At the r2SCAN meta-GGA level, Rb3NiH6 in Fm-3m shows a DOS within ~0.2 eV of EF of 0.343 states/eV per atom, a G_Hill of 10.01 GPa, an E_VRH of 25.93 GPa, a C11 of 32.45 GPa, a C12 of 15.37 GPa and a C44 of 11.13 GPa.

According to r2SCAN meta-GGA, CrPt₄CoP in P4/mmm has a DOS within ~0.2 eV of EF of 0.616 states/eV per atom, a spin polarization near the Fermi level of 55.56 % and a maximum local spin moment of 3.064 μ_B.

According to rSCAN, Ni₃Au₃Sn₂ in Pm (+1.6% (001) biaxial strain, out-of-plane dimension fixed) has a DOS within ~0.2 eV of EF of 0.527 states/eV per atom.

According to optB86b-vdW, Mo₂Co₅Rh in Amm2 ((010) plane strained biaxially by +3%) has a DOS within ~0.2 eV of EF of 0.829 states/eV per atom, a spin polarization near the Fermi level of -2.33 % and a maximum local spin moment of 0.527 μ_B.

According to v2-sregTM, Fe₅Pt₄Ni in Pmmm has a DOS within ~0.2 eV of EF of 0.596 states/eV per atom, a spin polarization near the Fermi level of -39.67 % and a maximum local spin moment of 2.931 μ_B.

At the DFT (PBEsol) level, Ni2Ru in P2/m (on the lattice of Ni2Cu) shows a DOS within ~0.2 eV of EF of 1.471 states/eV per atom.

At the v2-sregTM level, TlFeSe₂ in C2/m (remark: not the ground state; doubtful) shows a DOS within ~0.2 eV of EF of 0.683 states/eV per atom.

At the r2SCAN meta-GGA level, CaPt₂AlSn in P4/nmm shows a DOS within ~0.2 eV of EF of 0.544 states/eV per atom.

At the HISS+SOC level, beta-WB shows a DOS within ~0.2 eV of EF of 0.314 states/eV per atom and a mean Fermi speed of 7.748 10⁵ m/s.

According to r2SCAN+SOC, V₂WCr₂ in R3̄m has a DOS within ~0.2 eV of EF of 0.565 states/eV per atom.

According to LAK, SnPtS₃Te in P3m1 has a DOS within ~0.2 eV of EF of 0.231 states/eV per atom.

At the HSE06 hybrid DFT level, Hf₆ZnBi₂ in P6̄2m shows a DOS within ~0.2 eV of EF of 0.344 states/eV per atom, a G_Hill of 63.04 GPa, an E_VRH of 159.8 GPa, a C11 of 206.9 GPa, a C12 of 82.65 GPa and a C13 of 77.70 GPa.

At the N12 level, RuPt₄NiSi₄ in Amm2 shows a DOS within ~0.2 eV of EF of 0.478 states/eV per atom.

At the DFT-LDA level, Sr₂ZrAu₃Sb₄ in P4̄m2 (at the lattice parameters of Sr₂ZrPd₃Sb₄) shows a DOS within ~0.2 eV of EF of 0.466 states/eV per atom.

At the r2SCAN meta-GGA level, CaAg2AlSe4 in I222 (on the lattice of BaAg2AlSe4) shows a DOS within ~0.2 eV of EF of 0.334 states/eV per atom.

According to optB88-vdW, ordered Nb₂In₀.₅Al₀.₅C in P6̄m2 has a DOS within ~0.2 eV of EF of 0.464 states/eV per atom.

According to DFT (PBEsol), RbCo3O6 in C2/m (+2% biaxial strain in the (010) plane) has a DOS within ~0.2 eV of EF of 0.668 states/eV per atom, a spin polarization near the Fermi level of -89.48 %, a maximum local spin moment of 0.547 μ_B, a strain energy per atom of 4.419 meV atom⁻¹ and an average in-plane normal stress (+ tensile, − compressive) of 2.873 GPa.

At the SOGGA level, HfPt₃Si₄ in Pm (at the lattice parameters of HfNi₃Si₄) shows a DOS within ~0.2 eV of EF of 0.269 states/eV per atom.

According to DFT (PBEsol), A15 Mo3Si in Pm-3n (+1.5% biaxial strain in the (001) plane) (remark: doubtful) has a DOS within ~0.2 eV of EF of 0.509 states/eV per atom.

At the DFT-LDA level, PtNi in R3̄m shows a DOS within ~0.2 eV of EF of 1.658 states/eV per atom, a mean Fermi speed of 3.087 10⁵ m/s, a spin polarization near the Fermi level of -59.40 % and a maximum local spin moment of 0.716 μ_B. In the lab, Ni0.5Pt0.5 (alloy, Fm-3m) shows an ordered moment of 0.28 μB (for Ni, magnetic diffuse neutron scattering).

At the PBEsol+SOC level, Pt₂NiCo₃ in C2/m shows a DOS within ~0.2 eV of EF of 1.184 states/eV per atom, a maximum local spin moment of 1.820 μ_B and a magnitude of the largest atomic orbital magnetic moment of 0.079 μ_B.

According to WC, tetragonal Pt₂Si has a DOS within ~0.2 eV of EF of 0.251 states/eV per atom and a mean Fermi speed of 10.46 10⁵ m/s.

At the WC level, ordered Hf₀.₅Zr₀.₅ in P6̄m2 ((0001) plane strained biaxially by +2%) shows a DOS within ~0.2 eV of EF of 0.966 states/eV per atom and a mean Fermi speed of 3.084 10⁵ m/s.

According to DFT-LDA, Cs₂RbRhO₆ in Fm3̄m (remark: doubtful: the average over energy may be far from the value at the Fermi level itself, and can even change the other way) has a DOS within ~0.2 eV of EF of 1.531 states/eV per atom.

At the MS-B86bl level, ZrAgGe₂ in P4/nmm (at the lattice parameters of ZrCuGe₂) (remark: doubtful) shows a DOS within ~0.2 eV of EF of 0.401 states/eV per atom.

At the DFT (PBEsol) level, Ti₂AlC in R3m (at the lattice parameters of Ti₂GaC) shows a DOS within ~0.2 eV of EF of 0.330 states/eV per atom and a mean Fermi speed of 4.271 10⁵ m/s.

According to r2SCAN meta-GGA, Co₂NiPd in P4/nmm (at the lattice parameters of Co₂PtPd) has a DOS within ~0.2 eV of EF of 0.854 states/eV per atom, a spin polarization near the Fermi level of -65.27 %, a maximum local spin moment of 2.195 μ_B and a μ_orb of the most magnetic element of 0.108 μ_B.

At the SCAN+rVV10 level, CsCl-type LaSb in Pm3̄m shows a DOS within ~0.2 eV of EF of 0.617 states/eV per atom and a mean Fermi speed of 3.617 10⁵ m/s.

At the SOGGA level, Sn₂PtTe₆ in P3̄m1 ((101̄0) plane strained biaxially by -3.6%) shows a DOS within ~0.2 eV of EF of 0.453 states/eV per atom.

According to DFT (PBEsol), Ta₄CrMo in Amm2 has a DOS within ~0.2 eV of EF of 0.897 states/eV per atom.

According to DFT (PBEsol), Ti₂Al₂C₃ in C2/m (at the lattice parameters of Hf₂Al₂C₃) has a DOS within ~0.2 eV of EF of 0.515 states/eV per atom.

According to DFT (PBEsol), PbGeSi in P3̄m1 (at the lattice parameters of SnGeSi) has a DOS within ~0.2 eV of EF of 0.392 states/eV per atom.